DFT-r2SCAN run on CaNi2Ge3 (#139), Ga as a dilute alloying solute finished: dissolution energy of gallium = -0.17 eV, Ga dissolution enthalpy under solute-saturated conditions = 0.19 eV, Ga-induced volume change per dopant atom = 6.5 Å3, solution enthalpy difference (at saturation minus from the element) = 0.36 eV
an optimally tuned hybrid (PBE-based) run on cubic barium zirconium oxide (#221) finished: tuned short-range Fock exchange fraction α = 24.8 %, second central moment of the Wannier function used in the tuning procedure = 1.78 Å²
HSE06, as a correction to r2SCAN+rVV10 run on chalcopyrite copper indium ditelluride, (110) surface plane finished: HSE06 ionization potential = 5.15 eV, depth of the HSE06 conduction band minimum below the vacuum level = 4.13 eV
DFT-r2SCAN run on red copper oxide (#225) finished: volume = 11.0 Å3/atom [experiment: Cu2O (Pn-3m): volume = 12.96 Å³/atom (diffraction)]
DFT-r2SCAN run on Sc3AsS (Pnma), (013) surface (remark: on (013), O next to Sc, H to As and Sc) finished: H2O dissociation barrier relative to the adsorbed molecule at the r2SCAN level = 0.11 eV
DFT-r2SCAN run on perovskite gadolinium orthogallate, Ni interstitial finished: ΔV on adding one Ni atom = 19.8 Å3, M_tot(host cell + one Ni atom) − M_tot(host cell) = 0.00 μB
DFT-PBEsol run on Sr2CuInO3S (#129), face: (0 0 1) finished: average surface energy γ_avg of the Wulff particle = 0.68 J m⁻², flatness of the Wulff construction = 1, elongation of the Wulff shape = 1.17, equilibrium morphology sphericity = 0.89, 5 nm particle formation energy = -1.789 eV/atom, {001} Wulff area fraction = 7.4 %
DFT-r2SCAN run on Pt31WS32 (#44), (101) surface plane finished: surface energy = 1.09 J m⁻²